CsGdS2 (P63/mmc): calculated and measured properties

Volume: calculated: MACE-MPA-0 (machine-learned potential) 30.15 Å³/atom; MS-B86bl 30.64 Å³/atom; DFT (PBE) 30.07 Å³/atom; r2SCAN+rVV10 29.22 Å³/atom; DFT (r2SCAN) 29.78 Å³/atom; hybrid DFT (HSE06) 29.82 Å³/atom; PET-OMat-S (machine-learned potential) 30.07 Å³/atom; SOGGA 28.2 Å³/atom; DFT (PBEsol) 28.49 Å³/atom | experiment: 29.35 Å³/atom (293 K, diffraction)
Lattice constant a: calculated: DFT (PBEsol) 4.079 Å | experiment: 4.115 Å (293 K, diffraction); 4.111 Å
Lattice constant c: calculated: DFT (PBEsol) 15.82 Å | experiment: 16.014 Å (293 K, diffraction)